Task: estimate the DFT-r2SCAN result for PtNiAl₂ [P4/mmm, #123].
Answer: bulk modulus 189 GPa

Q: What does rVV10 give for IrSnSe₄ [P2/m, #10]?
A: The density of states within about 0.2 eV of the Fermi level is 0.453 states/eV per atom, the shear modulus (Hill average) is 27.12 GPa, the Young's modulus (Hill average) is 69.68 GPa, the Poisson's ratio (Hill average) is 0.285, the longitudinal speed of sound in a polycrystal is 3.489 km/s and the transverse speed of sound in a polycrystal is 1.915 km/s.

Q: What does DFT-PBEsol give for NbN [Fm-3m]?
A: The Poisson's ratio (Hill average) is 0.321, the longitudinal speed of sound in a polycrystal is 7.830 km/s, the transverse speed of sound in a polycrystal is 4.022 km/s and the elastic Debye temperature is 612.7 K.
In experiments on it, the Poisson's ratio is 0.26 (sound velocity) and the Debye temperature is 363 K (calorimetric, heat capacity). In experiments on NbN (hexagonal epsilon-NbN, P63/mmc), the longitudinal speed of sound is 8.77 km/s (ceramic, 300 K, ultrasonic interferometry) and the transverse speed of sound is 4.91 km/s (ceramic, 300 K, ultrasonic interferometry).

Q: What does PET-OMAD-S (machine-learned potential) give for CuAuInAlTe4 [I-4] (-1.6% biaxial strain in the (110) plane)?
A: The energy relative to the unstrained cell is 3.504 meV/atom and the mean in-plane stress, positive in tension is -1.224 GPa.

Task: estimate the SevenNet-l3i5 (machine-learned potential) result for IrPtAg₂Al₄ [P4mm, #99].
Answer: elastic constant C44 7.21 GPa, Poisson's ratio (Hill average) 0.447, longitudinal speed of sound in a polycrystal 3.732 km/s, transverse speed of sound in a polycrystal 1.155 km/s and elastic Debye temperature 157.0 K

Task: estimate the DFT-PBEsol result for Pb₃Zn₂Te₅ [R3̄m, #166].
Answer: density of states within about 0.2 eV of the Fermi level 0.121 states/eV per atom

Task: estimate the WC result for Pt₃Ni [P4/mmm, #123] (uniaxial strain ε = -0.8% along [001]).
Answer: density of states within about 0.2 eV of the Fermi level 1.532 states/eV per atom, mean Fermi velocity 3.262 10⁵ m/s, spin polarisation near the Fermi level -13.90 % and largest spin moment on one atom 0.670 μB

Task: estimate the DFT-r2SCAN result for triclinic Mg₂V₂O₇ (under biaxial strain of -3% in the (001) plane).
Answer: volume 11.8 Å³ per atom
In the lab, unstrained Mg2V2O7 (P-1) shows a volume of 12.13 Å³/atom (diffraction).

Task: estimate the r2SCAN+D3(BJ) result for C₄H₄O₂ [P1̄, #2] (P = 2 GPa).
Answer: lowest optical phonon at the zone centre (negative if imaginary) 87.12 cm⁻¹

Task: estimate the PBEsol+DMFT result for MoPO₅ [C2/c, #15] (P = 2 GPa).
Answer: calculated band gap 0.00 eV

Task: estimate the DFT-PBEsol result for GdSiO [R3̄m, #166].
Answer: largest spin moment on one atom 6.755 μB

Q: What does GW (G0W0@r2SCAN) give for ordered GeSe₀.₆Te₀.₄ [C2/m, #12] (P = 1.5 GPa) (remark: doubtful: the gap is so narrow that the bands may be crossed or inverted)?
A: The calculated smallest direct gap is 0.144 eV.

Task: estimate the r2SCAN+D3(BJ) result for C₁₀H₈Cl₂AuI₂N₂ [P1̄, #2].
Answer: volume 13.8 Å³ per atom

Task: estimate the GLLB-SC result for PbMg₂SeTe₂ [Cm, #8].
Answer: mean electron effective mass 0.66 electron masses

Q: What does MACE-MPA-0 (machine-learned potential) give for Si₂CGe [Cmm2, #35] (uniaxial strain ε = +3% along [001])?
A: The energy relative to the unstrained cell is 2.098 meV/atom and the uniaxial stress, positive in tension is 1.503 GPa.

Task: estimate the DFT (LDA) result for Mg₂CuInSe₄ [P1, #1] (P1-type order, 54% pairs of dissimilar atoms) (remark: doubtful: it includes the strain energy of another functional's geometry).
Answer: formation energy -0.75 eV per atom

Q: What does DFT-PBEsol give for Hf2Ir2Co2InSn [P-4m2]?
A: The net magnetic moment is 0.37 μB per atom.

Q: What does DFT-PBEsol give for NbIr₂Co [Amm2, #38]?
A: The density of states within about 0.2 eV of the Fermi level is 0.621 states/eV per atom and the energy relative to the Cmcm structure is 17.50 meV/atom.

Q: What does DFT-HSE06 give for Y₄H₁₁F [Cm, #8]?
A: The calculated band gap is 0.89 eV.

Task: estimate the MACE-MPA-0 (machine-learned potential) result for MnFeGe [Pmmn, #59] (under biaxial strain of +1.6% in the (001) plane).
Answer: volume 13.6 Å³ per atom

Task: estimate the r2SCAN-L result for Sc₄SbTe₃ [Pmm2, #25].
Answer: density of states within about 0.2 eV of the Fermi level 0.623 states/eV per atom

Task: estimate the DFT-r2SCAN result for Cs₂RbKCd₄Sb₄ [C2/m, #12].
Answer: volume 38.4 Å³ per atom

Task: estimate the TASK result for C10H14N4O3 [P-1] (remark: doubtful).
Answer: hole mass (harmonic mean over directions) 8.684 m_e

Task: estimate the DFT-PBEsol result for MoCrPt₆ [P4/mmm, #123].
Answer: lattice constant a 3.894 Å, lattice constant c 7.798 Å, density 18.51 g/cm³, mean distance to the nearest neighbour 2.745 Å, shortest distance from Pt to its first shell of neighbours 2.743 Å and longest distance from Pt to its first shell of neighbours 2.768 Å

Q: What does PET-OMAD-S (machine-learned potential) give for Ga₂Al₅P₄Bi₃ [R3m, #160]?
A: The elastic constant C44 is 23.64 GPa, the Poisson's ratio (Hill average) is 0.317, the longitudinal speed of sound in a polycrystal is 4.323 km/s, the transverse speed of sound in a polycrystal is 2.239 km/s and the elastic Debye temperature is 256.4 K.

Task: estimate the DFT-PBEsol result for Sn₅S₂SeTe₂ [I4mm, #107] (remark: doubtful: the gap is so narrow that the bands may be crossed or inverted).
Answer: calculated band gap 0.07 eV

Task: estimate the DFT-HSE06 result for Ag₃SO₄F [P4̄3m, #215].
Answer: formation energy -1.03 eV per atom

Q: What does vdW-DF-cx give for Ni₅Ag₂Sn [I4/mmm, #139]?
A: The density of states within about 0.2 eV of the Fermi level is 0.990 states/eV per atom.

Q: What does DFT-PBEsol give for MnP-type MoAs [Pnma]?
A: The volume is 15.9 Å³ per atom.

Q: What does rev-vdW-DF2 give for N₃Cl [Cmc2₁, #36] (remark: doubtful)?
A: The hole mass (harmonic mean over directions) is 6.143 m_e.

Q: What does PET-OMat-S (machine-learned potential) give for Na3CrI6 [P-31c]?
A: The formation energy is -1.02 eV per atom.

Task: estimate the PET-OMat-S (machine-learned potential) result for Ta₂Se₃ [P2₁/m, #11].
Answer: volume 20.5 Å³ per atom